Relaxed structures from a DFT study of P on O's site in BaTiO3 (P4mm)

They can include metastable forms and reference structures, such as a clean host or a free molecule. Learned potentials proposed many of the starting structures, and made any amorphous part.

A periodic cell (Ba12O35PTi12, charge +5), relaxed in r2SCAN with forces of up to 0.30 eV/Å left:
60
Lattice="-3.972 -7.944 -4.1134 3.972 -7.944 4.1134 -7.944 3.972 4.1134" pbc="T T T"
Ti -6.119 -5.858 -2.278
O -4.034 -5.789 -2.307
Ti -1.351 -6.631 -1.388
Ba -0.23 -11.645 -0.215
Ba -4.049 -7.954 -0.094
Ba -7.964 -3.983 -0.129
Ba -3.992 -3.991 -0.063
O -6.009 -9.902 0.045
O -5.968 -5.94 -0.03
O -1.991 -2.064 0.01
O -2.044 -9.84 0.1
O -5.954 -2.026 0.057
O -2 -6.025 0.156
P -10.546 -1.458 1.367
Ti -9.996 -6.052 1.798
Ti -6.031 -5.992 1.812
Ti -5.79 -9.904 1.868
Ti -1.942 -9.839 1.936
Ti -5.836 -2.095 1.873
Ti -1.996 -1.953 1.874
O -2.05 -11.939 2.01
O -6.088 -7.936 1.987
O -0.055 -5.997 2.044
O -7.956 -5.908 1.974
Ti 1.712 -5.946 2.009
O -9.959 -4.134 2.003
O -5.936 -3.978 2.044
O -3.944 -1.997 2.031
O 0.002 -2.036 1.998
O -5.952 0.047 2.026
O -1.977 -0.021 1.985
O -6.133 -11.756 2.083
O -4.009 -9.905 2.081
O -0.021 -9.918 2.066
O -2.011 -7.96 2.13
O -4.006 -6.008 2.051
Ti -2.142 -5.93 2.138
O -2.014 -4.03 2.06
O -7.773 -1.987 2.123
O -6.362 -9.686 3.972
O 1.981 -5.921 4.045
Ba -3.978 -3.969 4.036
Ba -0.072 -3.916 4.035
Ba -3.987 0.003 3.956
Ba -0.03 -7.967 4.076
Ba 3.92 -8.003 4.069
Ba -3.985 -7.948 4.06
O -2.04 -5.946 4.142
Ba -7.96 -0.003 4.073
O -5.983 1.96 4.081
O -5.924 -5.958 4.227
Ba -7.696 -4.171 4.266
O -5.856 -2.022 4.313
O -6.199 -7.966 5.917
Ti -2.056 -6.056 6.056
Ti -5.911 -5.886 6.078
O -0.042 -5.908 6.095
O -5.958 -0.032 6.122
O -4.008 -6.034 6.187
O -5.893 -3.975 6.222

A periodic cell (Ba12O35PTi12, charge +7), relaxed in r2SCAN with forces of up to 0.20 eV/Å left:
60
Lattice="-3.972 -7.944 -4.1134 3.972 -7.944 4.1134 -7.944 3.972 4.1134" pbc="T T T"
Ti -6.035 -5.804 -2.275
O -2.85 -8.3 -2.189
O -3.678 -5.881 -2.156
Ti -1.603 -7.958 -1.103
O -1.842 -13.815 -0.052
Ba -0.138 -11.53 -0.112
Ba -7.918 -3.952 -0.137
Ba -3.944 -4.013 -0.145
O -1.949 -2.068 -0.097
Ba -4.024 -11.838 -0.022
Ba -4.318 -7.895 0.026
O -5.946 -2.039 0.033
O -6.01 -5.849 0.066
O -6.042 -9.895 0.151
O -2.001 -9.408 0.157
O -1.927 -6.489 0.217
P -10.226 -1.555 1.447
Ti -10.144 -6.181 1.585
Ti -1.899 -1.971 1.737
Ti -5.679 -2.009 1.832
Ti -5.879 -5.89 1.935
O -2.069 -4.106 1.925
O -0.079 -2.42 1.882
O -8.972 -2.347 1.934
O -1.876 -0.094 1.94
O -1.955 -11.921 1.963
Ti -5.774 -9.919 1.955
Ti -1.866 -9.709 2.046
O -6.199 -7.791 2.034
O -4.04 -5.978 2.029
Ti -2.028 -5.946 2.013
O -3.894 -2.011 1.957
O -6.015 -0.06 1.978
O -6.025 -11.788 2.083
O 0.041 -9.853 2.061
O -3.985 -9.844 2.07
O -9.729 -7.934 2.052
O 0.052 -5.871 2.093
Ti 1.835 -5.816 2.069
O -6.028 -3.859 2.108
O -8.436 -5.337 2.172
O -1.937 -7.933 2.353
Ba -8.067 -0.224 3.874
Ba -3.926 0.016 3.927
O -5.976 1.883 3.942
O -6.241 -9.678 4.024
Ba -3.975 -7.898 4.023
Ba -3.867 -3.933 4.013
Ba 0.079 -7.895 4.082
O -1.978 -5.923 4.148
O -5.914 -5.915 4.191
O -5.753 -1.907 4.342
Ba -7.385 -3.844 4.369
O -5.985 -8.037 5.976
Ti -2.042 -6.041 5.994
O -3.952 -6.011 6.121
Ti -5.858 -5.866 6.065
O 0.073 -5.949 6.067
O -5.81 -3.935 6.211
Ba -4.011 -3.937 8.029

A periodic cell (Ba12O35PTi12, charge +6, atomic moments summing to 0.8 μB), relaxed in r2SCAN with forces of up to 0.23 eV/Å left:
60
Lattice="-3.972 -7.944 -4.1134 3.972 -7.944 4.1134 -7.944 3.972 4.1134" pbc="T T T"
Ti -6.157 -5.873 -2.273
O -3.991 -5.849 -2.272
Ti -1.37 -6.574 -1.374
Ba -0.254 -11.627 -0.239
Ba -4.047 -7.95 -0.091
Ba -7.963 -3.974 -0.133
O -5.976 -5.95 -0.026
Ba -4.005 -3.983 -0.045
O -1.999 -2.06 0.002
O -2.041 -9.834 0.082
O -5.962 -2.022 0.059
O -2.005 -6.017 0.172
Ti -5.785 -9.908 1.812
Ti -9.996 -6.03 1.801
Ti -6.036 -5.994 1.81
Ti -1.952 -9.835 1.928
Ti -5.836 -2.088 1.873
Ti -1.999 -1.938 1.884
O -2.015 -11.96 2.007
O -6.113 -7.958 1.992
O -7.971 -5.901 1.976
Ti 1.703 -5.935 2.005
O -9.949 -4.074 2.002
O -5.946 -3.978 2.043
O -3.953 -1.994 2.026
O 0.003 -2.01 1.991
O -1.986 -0.008 1.979
O -5.967 0.054 2.027
O -6.152 -11.73 2.071
O -4.003 -9.912 2.053
O -0.005 -9.949 2.057
O -1.999 -7.971 2.116
O -4.017 -6.011 2.053
O -0.062 -5.99 2.05
O -2.02 -4.024 2.059
O -7.797 -1.98 2.112
Ti -2.144 -5.91 2.162
O -6.326 -9.718 3.971
Ba -3.983 -7.94 4.039
O 2.011 -5.921 4.046
Ba -3.993 -3.969 4.04
Ba -0.069 -3.92 4.027
Ba -4 0.005 3.957
Ba -0.046 -7.965 4.074
Ba 3.907 -8.017 4.056
O -2.051 -5.945 4.138
O -2.026 -1.955 4.111
Ba -7.955 0.014 4.09
O -5.984 1.981 4.08
Ba -7.714 -4.169 4.227
O -5.957 -5.99 4.255
O -5.875 -2.014 4.309
P -6.638 -9.372 5.401
O -6.121 -8.066 5.969
Ti -2.085 -6.055 6.061
O -0.05 -5.9 6.086
Ti -5.936 -5.844 6.108
O -5.974 -0.013 6.114
O -4.016 -6.029 6.189
O -5.909 -3.972 6.213

A periodic cell (Ba12O35PTi12, charge +7), relaxed in r2SCAN with forces of up to 0.14 eV/Å left:
60
Lattice="-3.972 -7.944 -4.1134 3.972 -7.944 4.1134 -7.944 3.972 4.1134" pbc="T T T"
Ti -6.049 -6.208 -2.2
O -3.94 -9.942 -2.064
O -5.873 -7.968 -2.012
O -2.926 -7.369 -2.028
O -7.915 -5.98 -2.038
Ti -1.977 -10.066 -1.799
O -4.409 -5.256 -1.816
Ti -2.591 -5.49 -1.545
Ba -7.418 -4.003 -0.385
O -1.988 -9.907 0.014
Ba -7.962 -7.882 0.046
Ba -0.064 -7.869 -0.007
Ba -0.042 -3.883 0.011
O -1.998 -13.87 0.099
O -5.987 -9.914 0.061
O -2.127 -5.759 0.145
Ba -4.126 -7.957 0.208
O -5.984 -6.032 0.221
O -2.058 -1.993 0.195
Ba -4.056 -3.718 0.285
O -9.634 -4.799 0.637
P -9.73 -3.331 1.073
O -8.606 -2.591 1.825
Ti -6.132 -9.949 1.902
Ti 1.823 -9.87 1.887
Ti 1.826 -5.964 1.906
O -3.795 -9.992 2.036
O -9.932 -7.878 2.019
O 1.827 -7.918 2.017
O -1.981 -7.812 2.038
Ti -6.073 -5.861 2.038
Ti -1.858 -1.991 2.032
O 2.01 -11.833 2.086
O -0.082 -10.011 2.08
Ti -1.993 -9.579 2.142
O -0.006 -5.862 2.071
O -6.037 -3.9 2.078
Ti -5.821 -1.853 2.114
O -5.989 -8.077 2.199
O -7.97 -5.953 2.193
O -3.992 -5.922 2.18
Ti -2.148 -5.81 2.158
O -2.035 -3.928 2.185
O -4.045 -1.855 2.18
O -6.071 0.025 2.165
Ba 3.682 -8.028 3.854
Ba -7.958 -7.989 4.038
O -6.097 -10.292 4.06
O -1.997 -9.776 4.137
Ba -0.025 -7.895 4.101
O -2.025 -5.989 4.103
Ba -0.037 -3.961 4.116
Ba -4.084 -3.921 4.116
O -6.101 -1.931 4.108
Ba -4.12 -7.996 4.155
O -6.037 -5.931 4.21
Ti -2.108 -5.89 5.912
O -1.97 -4.05 6.11
O -4.038 -2.015 6.124
O -3.974 -5.945 6.173

A periodic cell (Ba12O35PTi12, charge +6, atomic moments summing to 0.6 μB), relaxed in r2SCAN with forces of up to 0.35 eV/Å left:
60
Lattice="-3.972 -7.944 -4.1134 3.972 -7.944 4.1134 -7.944 3.972 4.1134" pbc="T T T"
Ti -5.976 -6 -2.279
O -3.998 -9.972 -1.972
O -3.995 -5.975 -1.98
Ti -2.177 -10.143 -1.777
Ti -2.188 -5.74 -1.778
Ba -7.614 -3.995 -0.495
Ba -7.934 -7.895 -0.052
O -1.992 -13.909 0.023
Ba 0.018 -11.938 0.02
Ba -4.021 -3.914 0.02
O -1.993 -9.928 0.065
Ba -4.046 -7.916 0.065
O -2.004 -5.928 0.071
O -5.981 -1.967 0.09
O -2 -2.035 0.104
O -5.997 -5.98 0.196
Ba 0.08 -7.908 0.263
O -9.894 -5.165 0.621
O -9.895 -2.78 0.602
P -9.231 -3.957 1.581
Ti -5.95 -9.924 1.803
O -1.905 -11.978 1.946
Ti -2.003 -1.932 1.933
O -4.047 -9.905 2.045
Ti -1.895 -9.831 2.02
O -9.841 -7.912 2.045
Ti -5.805 -5.898 2.011
Ti -1.914 -5.856 2.048
Ti -5.827 -2.014 1.988
O -9.868 -0.024 2.046
O -4.012 1.906 2.016
O -7.958 -9.95 2.11
O -0.015 -9.962 2.107
O -6.063 -7.965 2.148
O -1.985 -7.983 2.074
O 1.981 -7.95 2.08
O -3.99 -5.999 2.1
O -0.036 -5.898 2.107
O -2.032 -3.992 2.097
O -5.853 -3.942 2.1
O -8.256 -2.72 2.137
O -3.999 -1.936 2.077
O -6.076 -0.022 2.131
O -1.973 -0.018 2.055
O -8.264 -5.172 2.161
Ba 3.833 -7.966 4
Ba -3.99 -8.001 4.055
Ba 0.003 -7.955 4.079
O -2.033 -6.013 4.102
Ba -3.972 -3.956 4.073
Ba -0.042 -4.016 4.123
O -2.033 -1.956 4.13
Ba -7.921 0.034 4.131
O -5.992 -5.965 4.219
O -5.976 -1.965 4.21
Ti -2.018 -5.958 5.904
Ti -5.893 -5.913 6.048
O -1.994 -4.028 6.107
Ti -5.86 -2.03 6.059
O -3.981 -5.971 6.213

A periodic cell (Ba12O35PTi12, charge +7), relaxed in HSE06:
60
Lattice="-3.972 -7.944 -4.1134 3.972 -7.944 4.1134 -7.944 3.972 4.1134" pbc="T T T"
Ti -6.041 -5.777 -2.302
O -2.887 -8.326 -2.16
O -3.697 -5.879 -2.162
Ti -1.628 -7.961 -1.122
Ba -3.933 -4.017 -0.174
Ba -0.132 -11.484 -0.114
Ba -7.889 -3.976 -0.146
O -1.948 -2.09 -0.114
O -1.841 -13.825 -0.047
Ba -4.346 -7.916 0.024
O -5.929 -2.054 0.019
O -5.986 -5.831 0.087
O -6.065 -9.89 0.229
O -2.003 -9.367 0.182
O -1.918 -6.499 0.227
P -10.25 -1.549 1.43
Ti -10.173 -6.19 1.575
Ti -1.901 -1.982 1.684
Ti -5.65 -2.02 1.778
O -1.96 -11.941 1.941
Ti -5.833 -5.893 1.92
O -2.072 -4.143 1.911
O -0.095 -2.461 1.855
O -9.016 -2.373 1.911
O -3.887 -2.027 1.939
O -1.87 -0.157 1.922
Ti -5.757 -9.958 1.993
Ti -1.853 -9.66 2.03
O -4.021 -5.984 2.033
Ti -2.025 -5.954 1.978
O -6.011 -0.078 1.983
O -6.007 -11.784 2.116
O -3.988 -9.843 2.095
O 0.029 -9.837 2.052
O -9.739 -7.916 2.088
O -6.186 -7.719 2.051
O 0.062 -5.875 2.089
Ti 1.827 -5.784 2.091
O -6.022 -3.828 2.113
O -8.495 -5.307 2.173
O -1.935 -7.928 2.394
Ba -8.074 -0.222 3.85
Ba -3.896 0.01 3.923
O -6.281 -9.649 4.002
Ba -3.976 -7.874 4.018
Ba -3.842 -3.932 4.008
O -5.976 1.858 3.958
Ba 0.088 -7.888 4.076
Ba -0.079 -3.889 4.085
O -5.913 -5.878 4.214
O -1.976 -5.918 4.191
Ba -7.364 -3.819 4.345
O -5.708 -1.914 4.427
O -5.987 -8.036 5.961
Ti -2.056 -6.081 5.989
O -3.946 -6.014 6.126
O 0.096 -5.961 6.066
Ti -5.853 -5.832 6.05
O -5.82 -3.961 6.226
Ba -4.013 -3.94 8.034

A periodic cell (Ba12O35PTi12, charge +6, net moment 1 μB), relaxed in HSE06:
60
Lattice="-3.972 -7.944 -4.1134 3.972 -7.944 4.1134 -7.944 3.972 4.1134" pbc="T T T"
O -4.005 -5.865 -2.27
Ti -6.181 -5.843 -2.316
Ti -1.368 -6.561 -1.389
Ba -0.26 -11.595 -0.242
Ba -7.958 -3.99 -0.158
Ba -4.043 -7.957 -0.097
O -5.982 -9.891 0.003
O -5.976 -5.96 -0.007
Ba -4.007 -3.984 -0.048
O -1.997 -2.068 0.03
O -2.032 -9.835 0.119
O -5.966 -2.04 0.08
O -1.99 -6.046 0.166
Ti -5.762 -9.903 1.797
Ti -10.009 -6.029 1.775
Ti -6.055 -6.017 1.78
Ti -1.942 -9.805 1.923
Ti -5.832 -2.131 1.853
Ti -2.008 -1.897 1.863
O -2.025 -11.987 2.002
O -6.099 -7.947 1.99
O -0.049 -5.99 2.05
O -7.952 -5.911 1.978
Ti 1.692 -5.917 2.01
O -9.914 -4.077 2.021
O -5.928 -3.983 2.043
O -3.957 -1.994 2.025
O 0.014 -2.002 1.984
O -1.988 -0.034 1.963
O -5.968 0.071 2.022
O -6.165 -11.682 2.074
O -3.999 -9.915 2.063
O -0.004 -9.946 2.066
O -1.998 -7.99 2.139
O 2.022 -7.952 2.117
O -4 -6.016 2.052
Ti -2.166 -5.887 2.148
O -2.023 -4.056 2.06
O -7.776 -1.992 2.159
Ba -4 -0.004 3.943
O -6.363 -9.701 3.96
Ba -3.993 -7.929 4.026
O 2.002 -5.915 4.049
Ba -3.986 -3.957 4.037
Ba -0.081 -3.908 4.01
Ba -0.059 -7.97 4.063
O -2.063 -5.948 4.145
Ba -7.953 0.022 4.098
O -5.981 1.983 4.097
Ba -7.693 -4.173 4.231
O -5.955 -5.976 4.3
O -5.847 -2.017 4.36
P -6.671 -9.368 5.388
O -6.128 -8.087 5.978
Ti -2.098 -6.089 6.027
O -0.052 -5.904 6.077
Ti -5.933 -5.823 6.101
O -5.973 0.007 6.132
O -4.012 -6.029 6.204
Ba -4.034 -4.054 8.15

A periodic cell (Ba12O35PTi12, charge +7), relaxed in DD-RSH-CAM with forces of up to 0.12 eV/Å left:
60
Lattice="-3.972 -7.944 -4.1134 3.972 -7.944 4.1134 -7.944 3.972 4.1134" pbc="T T T"
Ti -6.041 -5.773 -2.322
O -3.711 -5.88 -2.196
O -2.915 -8.351 -2.136
Ti -1.657 -7.958 -1.111
Ba -3.929 -4.035 -0.196
O -1.951 -2.105 -0.151
O -1.851 -13.83 -0.055
Ba -0.132 -11.459 -0.125
Ba -7.86 -3.993 -0.132
Ba -4.374 -7.933 0.027
O -5.9 -2.053 -0.005
O -5.969 -5.826 0.114
O -2.001 -9.338 0.205
O -1.92 -6.5 0.229
O -6.081 -9.886 0.302
P -10.27 -1.552 1.411
Ti -10.197 -6.184 1.563
Ti -1.904 -2.005 1.641
Ti -5.623 -2.015 1.744
O -0.112 -2.474 1.817
O -1.957 -11.955 1.929
Ti -5.792 -5.89 1.941
O -2.071 -4.144 1.901
O -9.072 -2.397 1.897
O -3.869 -2.033 1.923
O -1.871 -0.192 1.904
Ti -5.732 -9.98 2.038
O 0.029 -9.829 2.037
Ti -1.853 -9.639 2.034
O -3.994 -5.979 2.044
Ti -2.015 -5.96 1.973
O -5.999 -0.098 1.981
O -5.978 -11.796 2.142
O -3.967 -9.846 2.117
O -9.779 -7.901 2.107
O -6.155 -7.685 2.077
O 0.05 -5.875 2.085
Ti 1.81 -5.761 2.109
O -6.01 -3.803 2.108
O -8.545 -5.297 2.178
O -1.932 -7.912 2.406
Ba -8.079 -0.23 3.829
Ba -3.883 0.004 3.933
O -6.295 -9.643 3.992
Ba -3.975 -7.861 4.025
Ba -3.825 -3.922 4.017
O -5.978 1.846 3.951
Ba 0.091 -7.873 4.071
Ba -0.093 -3.882 4.082
O -5.909 -5.856 4.203
O -1.971 -5.913 4.215
Ba -7.35 -3.798 4.329
O -5.68 -1.914 4.482
O -6 -8.053 5.937
Ti -2.059 -6.087 6.002
Ti -5.862 -5.817 6.047
O -3.944 -6.018 6.121
O 0.109 -5.968 6.07
O -5.833 -3.977 6.232
Ba -4.012 -3.943 8.035

A periodic cell (Ba12O35PTi12, charge +6, net moment 1 μB), relaxed in DD-RSH-CAM:
60
Lattice="-3.972 -7.944 -4.1134 3.972 -7.944 4.1134 -7.944 3.972 4.1134" pbc="T T T"
O -4.007 -5.858 -2.286
Ti -6.187 -5.841 -2.32
Ti -1.362 -6.565 -1.395
Ba -0.26 -11.579 -0.242
Ba -7.965 -3.997 -0.171
Ba -4.028 -7.961 -0.109
Ba -4.001 -3.984 -0.052
O -5.965 -9.881 -0.005
O -5.973 -5.965 -0.021
O -1.996 -2.068 0.032
O -2.025 -9.838 0.138
O -5.971 -2.047 0.076
O -1.974 -6.062 0.162
Ti -5.753 -9.884 1.787
Ti -10.009 -6.03 1.767
Ti -6.049 -6.014 1.756
Ti -5.834 -2.141 1.837
Ti -1.945 -9.797 1.93
Ti -2.011 -1.895 1.863
O -2.037 -11.999 2
O -6.085 -7.942 1.978
O -3.997 -6.014 2.038
O -7.942 -5.926 1.965
Ti 1.677 -5.916 2.031
O -9.892 -4.09 2.038
O -5.919 -3.988 2.027
O 1.957 -3.959 2.026
O -3.962 -1.997 2.018
O 0.018 -1.996 1.971
O -1.994 -0.04 1.955
O -5.974 0.066 2.013
O -6.17 -11.64 2.073
O -3.994 -9.907 2.062
O -0.009 -9.943 2.075
O -1.998 -7.989 2.147
O 2.007 -7.955 2.133
O -0.058 -5.985 2.061
Ti -2.159 -5.893 2.141
O -2.026 -4.064 2.055
O -7.76 -2.015 2.182
Ba -4.005 -0.012 3.94
O -6.359 -9.685 3.975
Ba -4.004 -7.914 4.02
O 1.986 -5.911 4.05
Ba -3.984 -3.958 4.039
Ba -0.088 -3.903 4.008
Ba -0.065 -7.971 4.063
O -2.074 -5.95 4.145
Ba -7.955 0.019 4.101
O -5.984 1.979 4.094
Ba -7.684 -4.175 4.234
O -5.957 -5.971 4.333
O -5.837 -2.022 4.402
P -6.677 -9.363 5.391
O -6.132 -8.1 5.987
Ti -2.099 -6.105 6.021
O -0.058 -5.909 6.072
Ti -5.934 -5.816 6.124
O -4.007 -6.021 6.21
Ba -4.033 -4.046 8.143
